{"compound": "monoclinic AlInSc₂N₄", "space_group": "Cm, #8", "system": "under an applied pressure of 10 GPa", "method": "GGA-PBE", "lowest optical phonon frequency at Γ (imaginary shown as negative) [1/cm]": 156.4, "orientationally averaged electronic relative permittivity ε_r,∞": 8.525}
{"compound": "L10 CuAu", "space_group": "P4/mmm, #123", "system": "(001) biaxial strain, ε = -0.5%", "method": "EAM (force field)", "volume per atom [Å³/atom]": 14.1, "experimental value": "unstrained CuAu (P4/mmm): volume = 14.39 Å³/atom (diffraction)"}
{"compound": "orthorhombic Zn₅Mg₃O₈", "space_group": "Amm2, #38", "method": "HSE06@PBE", "calculated energy band gap [eV]": 3.34}
{"compound": "WV3Si2Ge2", "space_group": "Pm", "system": "+3% shear strain between [010] and [100]", "method": "r²SCAN", "mean nearest-neighbor separation [Å]": 2.519, "shortest Si nearest-neighbour distance [Å]": 2.498, "longest Si bond length in the first coordination shell [Å]": 3.064}
{"compound": "orthorhombic TaNb₃O₈", "space_group": "C222, #21", "system": "under +1.5% shear between [100] and [001]", "method": "GGA-PBEsol", "calculated energy band gap [eV]": 0.00}
{"compound": "trigonal In₃NiPd", "space_group": "P3m1, #156", "method": "GGA-PBE", "volume per atom [Å³/atom]": 19.7}
{"compound": "orthorhombic Nb₂TaC₃", "space_group": "Immm, #71", "system": "(001) biaxial strain, ε = -1%", "method": "PW91", "calculated energy band gap [eV]": 0.00}
{"compound": "α-Si3N4", "space_group": "P31c", "method": "GGA-PBEsol", "lowest optical phonon frequency at Γ (imaginary shown as negative) [1/cm]": 191.2, "orientationally averaged electronic relative permittivity ε_r,∞": 4.320, "polarization-averaged long-wavelength refractive index": 2.079, "birefringence (n_e − n_o)": -0.015, "experimental value": "refractive index = 2.1 (α, single crystal); Si3N4 (amorphous): electronic permittivity = 3.8"}
{"compound": "In3AuSn", "space_group": "Cm", "system": "+2.4% biaxial strain in the (001) plane", "method": "GGA-PBEsol", "remark": "doubtful", "total energy per atom referenced to zero strain [meV/atom]": 8.155}
{"compound": "tetragonal Ru₂BiLaO₆", "space_group": "P4/mmm, #123", "method": "GGA-PBEsol", "formation enthalpy [eV/atom]": -1.45}
{"compound": "B2 PdBe", "method": "GGA-PBE", "volume per atom [Å³/atom]": 11.3, "experimental value": "volume = 11.13 Å³/atom (diffraction)"}
{"compound": "hexagonal HoB₂ (holmium diboride)", "space_group": "P6/mmm, #191", "system": "(0001) biaxial strain, ε = -2%", "method": "GGA-PBE", "remark": "doubtful", "DOS within ~0.2 eV of E_F [states/eV per atom]": 0.801, "spin polarization near the Fermi level [%]": -47.62}